Calculated properties

| Crystal | Space group | Case | experiment | Functional | Remark | Result |
|---|---|---|---|---|---|---|
| Au4Cr | C2/m, #12 | - | Au4Cr (Au4X structure, I4/m): ordered moment = 3.2 μB (for Cr, literature magnetic measurement) | PBEsol+SOC | - | DOS within ~0.4 eV of EF 0.493 states/eV per atom; largest on-site spin moment 3.416 μB; largest magnitude of the atomic orbital moment μL 0.027 μB |
| ScAs3Se2Te4 | R3m, #160 | - | - | rVV10 | - | calculated Eg^dir 0.385 eV |
| CsZn4BiAs2 | P4/mmm | - | - | PBEsol | - | average volume per atom 24.4 Å³ per atom |
| MoCs2F5 | P4/mmm, #123 | (001)-plane biaxial strain: +1.5% | - | HSE06 | not the ground state | largest on-site spin moment 1.969 μB; strain energy per atom 1.124 meV/atom; average in-plane stress (tensile positive) 0.481 GPa |
| Al2ZnTi3 | P4/mmm, #123 | - | - | PBEsol | - | average volume per atom 15.4 Å³ per atom |
| MgZr3 | Pmm2 | - | - | rev-vdW-DF2 | - | average volume per atom 22.4 Å³ per atom |
| PtKRbF6 | P312, #149 | - | - | SOGGA | without LO-TO splitting | highest Γ-point phonon frequency 580 cm^-1 |
| Bi2Se2Te | I4/mmm | - | Bi2Se2Te (R-3m): volume = 29.43 Å³/atom (diffraction) | PBEsol | - | average volume per atom 29.4 Å³ per atom |
| MgCd5S6 | R3 | - | - | OFR2 | - | average volume per atom 24.5 Å³ per atom |
| SiSe2 | P-3m1 | on the lattice of SiS2 | unstrained SiSe2 (phase not stated): band gap = 2.4 eV | B3PW91 | - | calculated energy gap 1.09 eV |
| LaNiRuSi2 | I-4m2 | on the lattice of LaNiRuGe2 | - | HSE06 | - | lowest q = 0 optical phonon frequency ν_opt (minus sign if imaginary) 122.3 cm^-1 |
| CuNi4Hf | F-43m, #216 | with the lattice vectors of TaNi4Cu | - | HISS+SOC | - | DOS within ~0.2 eV of EF 0.347 states/eV per atom |
| ordered GeS0.25Se0.5Te0.25 | P4mm, #99 | - | - | PBEsol | - | formation energy from the elements -0.18 eV per atom |
| Zr4CN | I-4m2 | - | - | HSE06 | - | calculated energy gap 0.00 eV |
| HfNb2CN2 | I4mm | - | - | PBEsol | - | DOS within ~0.2 eV of EF 0.308 states/eV per atom; shear modulus (VRH average) 168.9 GPa; polycrystalline Young's modulus (Hill) 426.0 GPa; elastic modulus C11 549.4 GPa; elastic modulus C12 279.2 GPa; elastic modulus C13 123.2 GPa |
| BiTaTi2 | P4/mmm, #123 | - | - | WC | - | DOS within ~0.2 eV of EF 0.796 states/eV per atom; Fermi velocity averaged over the Fermi surface 3.249 10⁵ m/s |